Calculated properties

Compound; Symmetry; System; Theory; Remark; Result; experiment
RuN2; Pnnm; -; DFT-r2SCAN; -; "lattice parameter a 4.068 Å; lattice parameter b 4.887 Å; c 2.709 Å"; a = 4.073, b = 4.888, c = 2.707 Å (on the paper's own axes)
ordered GeS₀.₂₅Se₀.₇₅; -; Te at the Se position (Te_{Se}) (site 1 of 2) in a sheet, dopant: Te, 8.33%; DFT-PBEsol; -; ionization potential (IP) 4.3 eV; -
FeCo₂; P-3m1; Ru at the Fe position (Ru_{Fe}), 1 out of 12; r2SCAN+rVV10; doubtful: it includes the strain energy of another functional's geometry; substitution energy 0.8 eV; -
Fe3ZnAl4; P4/mmm; neutral Zn-on-Fe antisite (site 2 of 3), 32-atom cell, from the pure elements; DFT-PBEsol; -; ΔE_f 0.3 eV; -
AgBC₄N₄; P-43m; -; DFT-HSE06; -; "calculated widest band gap in the vicinity of the Fermi level 5.990 eV; calculated energy of the lowest unoccupied state relative to the highest occupied state 5.990 eV"; -
ordered Ta₁.₅Nb₀.₅O₅; Pm; -; DFT-r2SCAN; -; "average distance from Ta to its 5 nearest neighbors 1.927 Å; average distance from Nb to its 5 nearest neighbors 1.926 Å"; -
SrZrCu₁₀; Pmmm; Ag at the Cu position (Ag_{Cu}) (site 2 of 5), 1 out of 20; DFT-r2SCAN; -; D(E) averaged from about 0.4 eV below to about 0.4 eV above E_F 0.516 states/eV per atom; -
Fe2Ni5; C2/m; -; DFT-PBEsol; -; calculated electronic band gap 0.0 eV; -
Cu₂HgSnSeS₃; Cm; -; LAK; doubtful: it includes the strain energy of another functional's geometry; formation energy -0.4 eV/atom; -
Ag₂PbSnCl₆; R3; neutral missing Cl atom (V_{Cl}) (site 1 of 2), periodic cell with 30 atoms; r2SCAN+rVV10; -; "net magnetic moment of the simulation cell (spin only) 1 μ_B; largest local magnetic moment (spin contribution) 0.105 μ_B"; -
SrPd₂As₂P₂; Immm; -; DFT-r2SCAN; -; θ_D from elastic constants 251.7 K; -
V10Mn; C2/m; -; HISS; -; calculated electronic band gap 0.0 eV; -